Simulation summary

- Mg2 Si1 (Fm-3m), ε_[111] = +1.2%, uniaxial: HSE03 theoretical E_gap 0.42 eV [experimental value: unstrained Mg2 Si1 (Fm-3m): band gap 0.78 eV (optical indirect gap)]